Hf3ZrSiCN2 (space group Pm) (1 + 1 superlattice) was studied in PET-MAD-S 1.6 (machine-learned potential), where its bulk modulus K equals 195 GPa. In the lab, AlAs (F-43m) shows a bulk modulus of 75.3 GPa. zinc-blende AlAs (space group F-43m) was studied in DFT-PBE, where its bulk modulus K equals 67 GPa. Within MACE-MPA-0 (machine-learned potential), AsBaNi2P (space group Cmme, No. 67) (superlattice with a 2 + 2 repeat) is found to have a bulk modulus K of 65 GPa. Within SevenNet-0 (machine-learned potential), AlCdGaS4 (space group I-4, No. 82) (superlattice with a 1 + 1 repeat) is found to have a bulk modulus K of 35 GPa. ordered CdTe0.25S0.25Se0.5 (space group P3m1, No. 156) (superlattice with a 1 + 1 repeat) was studied in PBE+D3(BJ), where its bulk modulus K equals 47 GPa. Cd2Hg2S3Se3Zn2 (space group Pm, No. 6) (superlattice with a 1 + 1 repeat) was studied in Stillinger-Weber (force field), where its bulk modulus K equals 66 GPa. Within DFT-PBEsol, ordered PbHf0.5Ti0.5N2 (space group Pmc21, No. 26) (superlattice with a 2 + 2 repeat) is found to have a bulk modulus K of 82 GPa. Experimentally, RbCl (Pm-3m) has a bulk modulus of 19.9 GPa (extrapolated to zero pressure, where this structure is unstable, at 300 K, by x-ray diffraction under compression, on a polycrystal). Within PET-OMAD-S (machine-learned potential), CsCl-type rubidium chloride is found to have a bulk modulus K of 20 GPa. Co3N2Ni3 (space group P312, No. 149) (superlattice with a 2 + 2 repeat) was studied in MACE-MPA-0 (machine-learned potential), where its bulk modulus K equals 190 GPa. TaNbW4 (space group Cmme) (2 + 2 superlattice) was studied in MACE-MPA-0 (machine-learned potential), where its bulk modulus K equals 320 GPa. LaTeF (space group P63mc) was studied in PET-MAD-S 1.6 (machine-learned potential), where its bulk modulus K equals 51 GPa. Ga2AsP (space group P-4m2) (3 + 3 superlattice) was studied in PET-OMat-S+D3(BJ) (machine-learned potential), where its bulk modulus K equals 73 GPa. Within MACE-MPA-0 (machine-learned potential), ZrAlFe4 (space group Pmma) (2 + 2 superlattice) is found to have a bulk modulus K of 155 GPa. Within SevenNet-0 (machine-learned potential), ordered In0.5Al0.5Sb0.25As0.5P0.25 (space group Pmm2, No. 25) (superlattice with a 1 + 1 repeat) is found to have a bulk modulus K of 55 GPa. Within MACE-MPA-0 (machine-learned potential), ordered InNa0.5Li0.5O (space group P4/mmm, No. 123) (superlattice with a 1 + 1 repeat) is found to have a bulk modulus K of 69 GPa. Within MACE-MPA-0 (machine-learned potential), FeMgO8S2 (space group Amm2, No. 38) (superlattice with a 2 + 2 repeat) is found to have a bulk modulus K of 64 GPa. Within SevenNet-l3i5 (machine-learned potential), IMgPZn (space group Pm, No. 6) (superlattice with a 1 + 1 repeat) is found to have a bulk modulus K of 29 GPa. Ge6PbSi4Sn (space group Pmm2, No. 25) (superlattice with a 1 + 1 repeat) was studied in DFT (LDA), where its bulk modulus K equals 72 GPa. ordered Hf0.5Zr0.5SSe (space group P3m1, No. 156) (superlattice with a 1 + 1 repeat) was studied in rev-vdW-DF2, where its bulk modulus K equals 39 GPa. FeCoPt4Ni2 (space group Pmmm) (1 + 1 superlattice) was studied in PET-OMat-S (machine-learned potential), where its bulk modulus K equals 167 GPa. GeIrNi2PtSi3 (space group Pm, No. 6) (superlattice with a 1 + 1 repeat) was studied in PET-OMat-S (machine-learned potential), where its bulk modulus K equals 171 GPa. Within MACE-MPA-0+D3(BJ) (machine-learned potential), OSZr2 (space group P-6m2, No. 187) is found to have a bulk modulus K of 134 GPa. ordered RbLiSe0.5S0.5 (space group P21/m, No. 11) (superlattice with a 2 + 2 repeat) was studied in PET-OMat-S (machine-learned potential), where its bulk modulus K equals 22 GPa. Within MACE-MPA-0 (machine-learned potential), As2CoCuP2 (space group P-1, No. 2) (superlattice with a 2 + 2 repeat) is found to have a bulk modulus K of 102 GPa.